First-principles data

compound & symmetry & case & theory & remark & result & measured \\
\hline
Y3Rh2PdIn3 (10-10) & P-62m & 12.9 Å thick film & WC & doubtful: it includes the strain energy of another functional's geometry & surface energy per unit area 1.49 J m⁻² & - \\
X1-lutetium oxyorthosilicate & - & - & PBEsol & - & lattice parameter along the a axis 9.035 Å; lattice constant b 6.610 Å; c 6.603 Å; lattice angle β of the conventional cell 101.0 degrees & a = 8.987, b = 6.706, c = 6.595 Å (X-ray diffraction, on the paper's own axes) \\
NbVO5 & Pnma & Ga substituting for V, 1 in 4 & r²SCAN+rVV10 & - & largest single-site spin moment (m_max) 0.319 Bohr magnetons & - \\
LaY2Fe9 & R-3m & - & PBEsol+DMFT & - & largest long-lived d-shell local moment in the paramagnetic state 1.873 Bohr magnetons; largest unscreened (instantaneous) d-shell local moment 2.409 Bohr magnetons; quasi-particle mass in units of the bare band mass 3.796 & - \\
SrCuBiS3 & P21/m & - & PBEsol+D3(BJ) & doubtful & direction-averaged hole mass mh (harmonic mean) 1.353 m₀ & - \\
Zn4SeTe3 & P-43m & As substituting for Se, 1 in 4 & r²SCAN+D3(BJ) & doubtful & substitutional energy 1.71 eV & - \\
Hf6NiSe2 & P31m & neutral Hf vacancy (11-fold site), 27-atom simulation cell & HSE06 & - & DOS near EF (about ±0.4 eV) 0.472 states/eV per atom & - \\
Pt16BiSb & C2/m & - & OFR2 & doubtful: it includes the strain energy of another functional's geometry & alloy formation enthalpy from the I4/mmm parent compounds Pt8Sb and Pt8Bi 0.871 meV per atom & - \\
Y6GaAs2 & - & (10-10) thin film, roughly 14 angstroms thick, using the ordered phase's crystallographic axes, outermost yttrium atoms replaced by lanthanum & SG4 & - & work function 2.66 eV & - \\
ordered AlAs0.6Sb0.4 & Imm2 & - & HSE06 & - & lattice parameter along the a axis 4.156 Å; lattice constant b 20.82 Å; c 5.855 Å; ρ 3.954 g/cm³; ⟨dNN⟩ 2.499 Å; smallest interatomic separation 2.464 Å & - \\
KZnB3O6 & P-1 & Bi atom occupying a Zn lattice site, site fraction 1/4 & vdW-DF2 & doubtful: it includes the strain energy of another functional's geometry & substitutional energy 2.61 eV & - \\
CoNiCuAl2 & P3m1 & (11-20) surface, 3.9 Å film & PBEsol & - & work function 4.52 eV & - \\
HfZr3Ni4Ge4 & Pm & - & r2SCAN & - & average distance between Hf and its 16 nearest neighbours 3.036 Å; average distance between Zr and its 16 nearest neighbours 3.046 Å & - \\
SrPd2ZnAl & I-4m2 & - & HSE06 & - & DOS near EF (about ±0.2 eV) 0.352 states/eV per atom & - \\
Ni2Sn (11-20) & P63/mmc & 8.5 Å thick film & HISS & - & DOS near EF (about ±0.2 eV) 0.416 states/eV per atom & - \\
Mg3RhCu2In3 (10-10) & P-62m & 6.6 Å thick film & PBEsol & - & work function 4.20 eV & - \\
B3Si & C2/m & Zn atom occupying a B lattice site (site 4 of 4), site fraction 1/48 & PBEsol & - & substitutional energy 3.48 eV & - \\
In5NP3As (010) & Cm & 8.1 Å thick film & MS1 & - & calculated smallest direct gap 1.291 eV & - \\
MgIn2Y3Zn3 & Amm2 & - & PET-OMAD-S (machine-learned potential) & - & ΔHf -0.45 eV per atom & - \\
Hf3Mn2Ir & P4/mmm & - & PBEsol & - & V/N 15.8 Å3/atom & - \\
Sc3ZrGa12 & P4/mmm & neutral Ga vacancy (site 3 of 5), 32-atom cell, from the pure elements & LDA & doubtful: it includes the strain energy of another functional's geometry & E_f 0.96 eV & - \\
Ti2RhN (11-20) & R-3m & 5.8 Å thick film & PBEsol & - & DOS near EF (about ±0.2 eV) 0.921 states/eV per atom & - \\
Ca3SnO & P4/mmm & - & MACE-MPA-0 (machine-learned potential) & - & ΔHf -1.69 eV per atom & - \\
InBP2 & P3m1 & - & PET-OMat-S (machine-learned potential) & - & ΔHf 0.13 eV per atom & - \\